{"compound": "In1 N3 Sc1 Y1", "space_group": "C2/m", "system": "substitutional Cd impurity at the In site (site 2 of 2), 16.7% Cd substitution", "method": "DFT-r2SCAN", "theoretical largest energy gap near the Fermi level [eV]": 1.639, "theoretical energy of the lowest unoccupied state relative to the highest occupied state [eV]": 0.000}
{"compound": "Al5 Ga1 N6", "space_group": "P3m1", "system": "neutral N monovacancy (site 1 of 6), supercell of 48 atoms", "method": "DFT-PBEsol", "theoretical largest energy gap near the Fermi level [eV]": 2.131, "theoretical energy of the lowest unoccupied state relative to the highest occupied state [eV]": 0.000}
{"compound": "Mo1 S2", "system": "substitutional As impurity at the S site in a sheet, substitution level 1/24", "method": "DFT-PBE", "theoretical largest energy gap near the Fermi level [eV]": 1.503, "theoretical energy of the lowest unoccupied state relative to the highest occupied state [eV]": 0.000}
{"compound": "Na5ReO6", "space_group": "C2/m", "method": "DFT-PBEsol", "theoretical largest energy gap near the Fermi level [eV]": 2.262, "theoretical energy of the lowest unoccupied state relative to the highest occupied state [eV]": 2.262}
{"compound": "tetragonal ZrOS", "space_group": "P4/nmm", "system": "substitutional Lu impurity at the Zr site, substitution level 1/8", "method": "DFT-PBE", "theoretical largest energy gap near the Fermi level [eV]": 1.112, "theoretical energy of the lowest unoccupied state relative to the highest occupied state [eV]": 0.000}
{"compound": "Ge1 In2 O7 Si1", "space_group": "Cm", "system": "neutral interstitial O, supercell of 33 atoms", "method": "HSE06@PBE", "theoretical largest energy gap near the Fermi level [eV]": 3.990, "theoretical energy of the lowest unoccupied state relative to the highest occupied state [eV]": 3.990}
{"compound": "monoclinic HfO2", "space_group": "P21/c", "system": "neutral H interstitial defect, supercell of 24 atoms", "method": "DFT-PBE", "theoretical largest energy gap near the Fermi level [eV]": 3.998, "theoretical energy of the lowest unoccupied state relative to the highest occupied state [eV]": 0.000, "experiment": "undoped HfO2 (monoclinic, P21/c): band gap = 5.8 eV"}
{"compound": "sphalerite (ZnS)", "system": "neutral interstitial S, supercell of 32 atoms", "method": "HSE06@PBE", "theoretical largest energy gap near the Fermi level [eV]": 2.847, "theoretical energy of the lowest unoccupied state relative to the highest occupied state [eV]": 2.847, "experiment": "undoped ZnS (β, F-43m): band gap = 3.6 eV (0 K)"}
{"compound": "As1 In4 P3", "space_group": "Amm2", "method": "PW91", "theoretical largest energy gap near the Fermi level [eV]": 0.455, "theoretical energy of the lowest unoccupied state relative to the highest occupied state [eV]": 0.455}
{"compound": "Bi2 Te3", "system": "substitutional Sb impurity at the Te site (6-fold site) in a sheet, substitution level 1/21", "method": "DFT-PBE", "theoretical largest energy gap near the Fermi level [eV]": 0.793, "theoretical energy of the lowest unoccupied state relative to the highest occupied state [eV]": 0.000}
{"compound": "GeSi5N8", "space_group": "Pm", "system": "O substituting for N (site 3 of 8), 1 in 16", "method": "PBE+D3(BJ)", "theoretical largest energy gap near the Fermi level [eV]": 2.038, "theoretical energy of the lowest unoccupied state relative to the highest occupied state [eV]": 0.098}
{"compound": "orthorhombic Sb2Se3", "space_group": "Pnma", "system": "As substituting for Se (3-fold site), 1 in 24", "method": "r2SCAN+D3(BJ)", "theoretical largest energy gap near the Fermi level [eV]": 0.897, "theoretical energy of the lowest unoccupied state relative to the highest occupied state [eV]": 0.000, "experiment": "undoped Sb2Se3 (orthorhombic, Pnma): band gap = 1.2 eV (0 K, approximate)"}
{"compound": "As1 Ga4 P3", "space_group": "P3m1", "method": "DFT-PBE", "theoretical largest energy gap near the Fermi level [eV]": 0.896, "theoretical energy of the lowest unoccupied state relative to the highest occupied state [eV]": 0.896, "experiment": "GaP0.75As0.25 (alloy, F-43m): band gap = 2.12 eV (300 K, indirect, single-crystal epitaxial film, optical measurement)"}
{"compound": "Ge4 N8 Si1 Sn1", "space_group": "R3m", "system": "neutral Ge monovacancy (4-fold site), supercell of 28 atoms", "method": "DFT-PBEsol", "theoretical largest energy gap near the Fermi level [eV]": 0.833, "theoretical energy of the lowest unoccupied state relative to the highest occupied state [eV]": 0.000}
{"compound": "Al1 Ga3 N4", "space_group": "Cmm2", "system": "neutral Al monovacancy, +1% biaxial strain in the (110) plane, 32-atom supercell", "method": "DFT (LDA)", "theoretical largest energy gap near the Fermi level [eV]": 1.842, "theoretical energy of the lowest unoccupied state relative to the highest occupied state [eV]": 0.162, "experiment": "Al0.25Ga0.75N (alloy, amorphous): optical gap = 4.1 eV (film, from transmission cutoff near 300 nm, UV-visible transmission)"}
{"compound": "Ge1 Li2 S4 Sr1", "space_group": "I-42m", "system": "substitutional Cl impurity at the S site, 6.25% Cl doping, +0.8% biaxial strain in the (001) plane", "method": "DFT-PBE", "theoretical largest energy gap near the Fermi level [eV]": 1.383, "theoretical energy of the lowest unoccupied state relative to the highest occupied state [eV]": 0.066, "experiment": "undoped Ge1 Li2 S4 Sr1 (I-42m): band gap = 3.75 eV (powder, optical absorption edge)"}
{"compound": "Ca1 P2 Zn2", "space_group": "C2/m", "system": "substitutional Si impurity at the P site, 8.33% Si doping, +1.5% biaxial strain in the (11-20) plane", "method": "DFT-PBEsol", "theoretical largest energy gap near the Fermi level [eV]": 0.399, "theoretical energy of the lowest unoccupied state relative to the highest occupied state [eV]": 0.000}
{"compound": "Ge1 Mg2 N4 Si1", "space_group": "Pc", "method": "DFT-PBE", "theoretical largest energy gap near the Fermi level [eV]": 3.303, "theoretical energy of the lowest unoccupied state relative to the highest occupied state [eV]": 3.303}
{"compound": "Al1 O3 Y1", "space_group": "R32", "system": "substitutional N impurity at the O site (next to 2 Al and 2 Y), 4.17% N substitution", "method": "DFT-PBEsol", "theoretical largest energy gap near the Fermi level [eV]": 2.921, "theoretical energy of the lowest unoccupied state relative to the highest occupied state [eV]": 0.573}
{"compound": "Mg3 S5 Se1 Zn3", "space_group": "P3m1", "system": "neutral Zn-on-Mg antisite defect (site 3 of 3), supercell of 36 atoms", "method": "HSE06@PBE", "theoretical largest energy gap near the Fermi level [eV]": 2.859, "theoretical energy of the lowest unoccupied state relative to the highest occupied state [eV]": 2.859}
{"compound": "PbSi2N4", "space_group": "I-42d", "system": "Al substituting for Pb, 1 in 4", "method": "mBJ", "theoretical largest energy gap near the Fermi level [eV]": 1.436, "theoretical energy of the lowest unoccupied state relative to the highest occupied state [eV]": 0.000}
{"compound": "Mo1 Te4 W1", "space_group": "P-6m2", "system": "neutral Te monovacancy (next to 3 Mo), supercell of 24 atoms", "method": "HSE06@PBE", "theoretical largest energy gap near the Fermi level [eV]": 0.629, "theoretical energy of the lowest unoccupied state relative to the highest occupied state [eV]": 0.629}
{"compound": "NaHF2", "space_group": "R-3m", "method": "optB86b-vdW", "theoretical largest energy gap near the Fermi level [eV]": 6.923, "theoretical energy of the lowest unoccupied state relative to the highest occupied state [eV]": 6.923}
{"compound": "Ca1 Cl6 Rb2 Sn1", "space_group": "R3", "system": "substitutional Sr impurity at the Rb site (site 1 of 2), substitution level 1/6", "method": "HSE06@PBE", "theoretical largest energy gap near the Fermi level [eV]": 2.098, "theoretical energy of the lowest unoccupied state relative to the highest occupied state [eV]": 1.929, "net μ_spin per cell [μB]": 1, "maximum local spin moment [μB]": 0.259}
{"compound": "cubic InN", "system": "neutral In monovacancy, supercell of 32 atoms", "method": "DFT-HSE06", "remark": "doubtful: the moment doesn't fit the electron count, so bands are partly filled on this k-mesh", "theoretical largest energy gap near the Fermi level [eV]": 0.479, "theoretical energy of the lowest unoccupied state relative to the highest occupied state [eV]": 0.000, "net μ_spin per cell [μB]": 3.25, "maximum local spin moment [μB]": 0.519, "experiment": "undoped InN (zincblende, F-43m): band gap = 0.61 eV (direct)"}
{"compound": "Cd2ZnCl6", "space_group": "P-3m1", "system": "Ga substituting for Cd, 25% Ga", "method": "DFT (LDA)", "theoretical largest energy gap near the Fermi level [eV]": 1.928, "theoretical energy of the lowest unoccupied state relative to the highest occupied state [eV]": 0.000}
{"compound": "In2Al3P5", "space_group": "Cm", "system": "neutral In-on-Al antisite (site 1 of 2), 30-atom cell", "method": "DFT (LDA)", "remark": "doubtful", "theoretical largest energy gap near the Fermi level [eV]": 1.454}
{"compound": "O6 Si2 Ti1", "space_group": "C2", "system": "substitutional P impurity at the O site (site 3 of 3), 16.7% P substitution", "method": "DFT-PBEsol", "theoretical largest energy gap near the Fermi level [eV]": 0.938, "theoretical energy of the lowest unoccupied state relative to the highest occupied state [eV]": 0.620}
{"compound": "Al1 Ga1 In2 P4", "space_group": "Pm", "system": "substitutional Si impurity at the P site (site 2 of 4), 25% Si substitution", "method": "DFT-r2SCAN", "theoretical largest energy gap near the Fermi level [eV]": 0.561, "theoretical energy of the lowest unoccupied state relative to the highest occupied state [eV]": 0.000, "experiment": "undoped Al0.25Ga0.25In0.5P (alloy, F-43m): band gap = 2.25 eV (disordered alloy, at direct-indirect crossover composition)"}
{"compound": "Cd4 Hg2 S5 Te1", "space_group": "P1", "system": "neutral interstitial S, supercell of 24 atoms", "method": "DFT-HSE06", "theoretical largest energy gap near the Fermi level [eV]": 1.131, "theoretical energy of the lowest unoccupied state relative to the highest occupied state [eV]": 1.131}
{"compound": "cuprite (Cu2O)", "system": "substitutional Mg impurity at the Cu site, substitution level 1/16", "method": "DFT-r2SCAN", "theoretical largest energy gap near the Fermi level [eV]": 0.717, "theoretical energy of the lowest unoccupied state relative to the highest occupied state [eV]": 0.000, "experiment": "undoped Cu2O (cubic, Pn-3m): band gap = 2.17 eV (298 K)"}
{"compound": "Cd1 S4 Se1 Zn4", "space_group": "Cm", "method": "HSE06@PBE", "theoretical largest energy gap near the Fermi level [eV]": 1.565, "theoretical energy of the lowest unoccupied state relative to the highest occupied state [eV]": 1.565}